DFT results

[vdW-DF2] sulvanite VCu3S4 [No. 215] (remark: without LO-TO splitting): highest zone-center phonon frequency = 399 cm⁻¹
[vdW-DF2] ZB InP: elastic constant C33 = 71.2 GPa, elastic constant C44 = 35.8 GPa, elastic constant C66 = 35.8 GPa [expt.: C44 = 46 GPa]
[BEEF-vdW] WTe2 [No. 31] (remark: the same as without the splitting, since it is a metal in BEEF-vdW): highest phonon at Γ with LO-TO splitting = 230 cm⁻¹
[rev-vdW-DF2] MnP-type PdGe [No. 62]: volume = 16.3 Å³ per atom [expt.: volume = 15.75 Å³/atom (diffraction)]
[HSE06, corrected for spin-orbit coupling] tetragonal TlSe [I4/mcm]: calculated band gap = 0.83 eV [expt.: band gap = 0.74 eV (298 K)]
[r2SCANh] antifluorite K2O: calculated band gap = 2.98 eV
[G0W0@PBE] Rb5Li6B11O22 [C2], on the r2SCAN structure: calculated least direct gap = 7.67 eV
[PBEsol] FeHoO3 perovskite (remark: 4f levels left out): calculated band gap = 0.33 eV [expt.: band gap = 2.07 eV (orthorhombic GdFeO3-type perovskite, powder, 300 K, UV-Vis-NIR absorption)]
[revPBE+D3] Cr2CdS4 thiospinel (remark: D3 may have made this false): net magnetic moment = 0.86 μB per atom [expt.: saturation moment per atom = 0.843 μB (spinel)]
[PBEsol] geikielite (MgTiO3) [R-3]: lattice constant a = 5.050 Å, lattice constant c = 13.859 Å [expt.: a = 5.055, c = 13.899 Å (ilmenite)]
[rev-vdW-DF2] kesterite-type ZnCu2GeSe4: formation energy = -0.34 eV per atom
[r2SCAN+rVV10] ordered Ba0.9Sr0.1TiO3 [No. 75]: lattice constant a = 8.856 Å, lattice constant c = 8.094 Å
[r2SCAN+rVV10] B20 FeGe: longitudinal speed of sound = 5.30 km/s, transverse speed of sound = 3.11 km/s, Debye temperature = 440 K [expt.: Debye temperature = 390 K (cubic B20, single crystal, calorimetric, low-temperature specific heat)]
[PBE+D3] pyrochlore Hf2La2O7 [No. 227]: lattice constant a = 10.773 Å [expt.: a = 10.77 Å (pyrochlore)]
[OFR2] zinc blende AlSb: volume = 29.0 Å³ per atom [expt.: volume = 28.86 Å³/atom (diffraction)]
[HSE06] Ba3GeS5 [No. 62]: volume = 27.9 Å³ per atom [expt.: volume = 27.49 Å³/atom (296 K, diffraction)]
[HSE06] Mo2Ag2O7 [No. 2] (remark: it relaxed far from the starting structure): volume = 14.3 Å³ per atom [expt.: volume = 13.36 Å³/atom (diffraction)]
[HSE06] Hg3Tl2Se4 [No. 15]: lattice constant a = 12.485 Å, lattice constant b = 6.928 Å, lattice constant c = 13.964 Å, cell angle β = 113.14 degrees
[RPBE] B20 CrSi: formation energy = -0.25 eV per atom [expt.: formation enthalpy = -13.1 kcal/mol (298 K)]
[PBE] chalcopyrite GaLiTe2: calculated band gap = 1.61 eV [expt.: band gap = 2.41 eV (chalcopyrite, single crystal, 298 K)]
[LDA] Au2V [No. 63]: lattice constant a = 8.300 Å, lattice constant b = 4.784 Å, lattice constant c = 4.589 Å [expt.: a = 8.482, b = 4.81, c = 4.684 Å (diffraction, on the paper's own axes)]
[r2SCAN] fcc Ag: bulk modulus = 103 GPa [expt.: bulk modulus = 101 GPa (fcc, 298 K)]
[revPBE+D3] AlNdO3 [No. 167]: lattice constant a = 5.346 Å, lattice constant c = 12.914 Å [expt.: a = 5.321, c = 12.916 Å (powder XRD)]
[revPBE] 1:2 ordered perovskite Ta2MgBa3O9: static dielectric constant = 40.3 [expt.: static permittivity = 24 (ceramic, microwave frequency)]